wurtzite InP (space group P63mc)
functional: DFT-PBE
lattice constant a: 4.211 Å
lattice constant c: 6.908 Å
density: 4.565 g/cm³
mean distance to the nearest neighbour: 2.580 Å
shortest distance between two atoms: 2.580 Å
experiment: InP (F-43m): density = 4.81 g/cm³; InP (P63mc): a = 4.142, c = 6.801 Å (nanostructure, X-ray diffraction)

ScInGa₂N₄ (space group Pm), C substituting for N (CN) (site 4 of 4), on 1 of 16 sublattice sites
functional: DFT-PBEsol
lattice constant a: 5.359 Å
lattice constant b: 3.357 Å
lattice constant c: 5.827 Å
mean distance from the doped site to its 4 nearest neighbours: 2.109 Å
change in volume per atom: 0.753 %

stannous oxide (SnO) (space group Pmn2₁), Bi substituting for Sn (BiSn), 12.5% Bi substitution
functional: PBE+D3(BJ)
lattice constant a: 3.324 Å
lattice constant b: 5.672 Å
lattice constant c: 3.843 Å
mean distance from the doped site to its 3 nearest neighbours: 2.217 Å
change in volume per atom: -2.453 %

ZrNbN2 (space group P-3m1)
functional: DFT-PBE
lattice constant a: 3.080 Å
lattice constant c: 11.08 Å